Computed values

Formula & Space group & expt. & Method & Remark & ΔH$_f$ [eV/atom] \\
\hline
MgTi & P-6m2 & - & r2SCAN & - & 0.06 \\
BaLaPd$_2$ & P4/mmm & - & HSE06 & doubtful: it includes the strain energy of another functional's geometry & -0.79 \\
Cu$_2$GeO$_2$ & C2/c & - & r2SCAN & - & -0.75 \\
cubic MgSiO$_3$ perovskite & - & MgSiO3 (Pbca): formation enthalpy -1546 kJ/mol (298.15 K, critical evaluation of calorimetric and phase-equilibrium data) & PBEsol & - & -2.49 \\
GaBi$_3$SeTe$_5$ & Pm & - & SCAN+rVV10 & doubtful: it includes the strain energy of another functional's geometry & -0.17 \\
mercury beryllium zinc sulfide (HgBeZn2S4) & R3m, No. 160 & - & HSE06 & doubtful: it includes the strain energy of another functional's geometry & -0.76 \\
Ga$_5$N$_2$P$_2$As & R3m & - & r2SCAN & - & -0.27 \\
InAlTeS2 & Cm & - & r2SCAN+D3(BJ) & - & -0.73 \\
InPd & P6$_3$/mmc & InPd (Pm-3m): formation enthalpy -122.8 kJ/mol (powder, 320 K, liquid-tin solution calorimetry) & rev-vdW-DF2 & - & -0.39 \\
Al$_5$AgS$_8$ & F$\bar{4}$3m & - & optB86b-vdW & doubtful: it includes the strain energy of another functional's geometry & -1.14 \\
Fe$_5$Ru & Cmmm & - & PBEsol & - & 0.08 \\
r-BS & R$\bar{3}$m & - & HSE06 & doubtful: it includes the strain energy of another functional's geometry & -0.46 \\
Al$_5$B$_2$P$_2$N$_5$ & R3m & - & HSE06 & - & -0.83 \\
NaIrS$_2$ & P3m1 & - & HSE06 & - & -0.79 \\
Ba2CaMg6Sb6 & P-31m & - & r2SCAN & - & -0.92 \\
Ag$_3$NbO$_4$ & Imm2 & - & PBEsol & - & -0.93 \\